Simulation summary

| Crystal | Symmetry | Theory | Remark | Result | measured |
|---|---|---|---|---|---|
| Ag<sub>2</sub>Pb<sub>2</sub>Te<sub>2</sub>S | R-3m, #166 | HSE06 hybrid DFT | - | calculated minimum direct energy gap 1.14 eV | - |
| BaB<sub>2</sub>O<sub>4</sub> (BBO) | R3c, #161 | HSE06 hybrid DFT | - | calculated minimum direct energy gap 6.60 eV; calculated SOC-corrected band gap 6.54 eV; mass per unit volume 3.77 g cm⁻³; energy above the lowest-energy combination of other phases -15 meV/atom | band gap = 6.2 eV (β, single crystal, 298 K, direct), density = 3.85 g/cm³ (β, 298 K) |
| ordered ZnSb<sub>1.5</sub>As<sub>0.5</sub> | P4<sub>1</sub>, #76 | HSE06 hybrid DFT | - | calculated minimum direct energy gap 0.80 eV | - |
| YIrSe<sub>3</sub> | Pnma, #62 | HSE06+D3 | - | calculated minimum direct energy gap 1.25 eV; calculated SOC-corrected band gap 1.22 eV; mass per unit volume 8.69 g cm⁻³; energy above the lowest-energy combination of other phases 18 meV/atom | - |
| BeBPS | Pmm2, #25 | HSE06 hybrid DFT | - | calculated minimum direct energy gap 1.22 eV; mass per unit volume 2.64 g cm⁻³ | - |
| BaLa2ZnTe4S | I4/mcm | HSE06 hybrid DFT | - | calculated minimum direct energy gap 1.38 eV | - |
| RbGdHf<sub>2</sub>O<sub>6</sub> | Cmc2<sub>1</sub>, #36 | HSE06 hybrid DFT | - | calculated minimum direct energy gap 6.04 eV; calculated SOC-corrected band gap 5.81 eV | - |
| ordered Cd<sub>0.5</sub>Zn<sub>0.5</sub>I<sub>2</sub> | I4<sub>1</sub>cd, #110 | HSE06 hybrid DFT | - | calculated minimum direct energy gap 3.64 eV | - |
| NdBiHf<sub>2</sub>O<sub>7</sub> | Cc, #9 | HSE06 hybrid DFT | 4f levels left out | calculated minimum direct energy gap 4.98 eV | - |
| MoO<sub>3</sub> (molybdenum(VI) oxide) | P6<sub>3</sub>cm, #185 | r2SCAN+U | - | calculated minimum direct energy gap 2.42 eV | MoO3 (orthorhombic alpha-MoO3, Pnma): smallest direct gap = 3.2 eV (nanostructure, diffuse reflectance spectroscopy) |
| CaHf<sub>3</sub>Pt<sub>3</sub>CuSn<sub>3</sub>Sb | R3m, #160 | HSE06 hybrid DFT | - | calculated minimum direct energy gap 1.03 eV | - |
| Ag2SiS3 | Imm2 | HSE06 hybrid DFT | - | calculated minimum direct energy gap 1.73 eV; calculated SOC-corrected band gap 1.62 eV | - |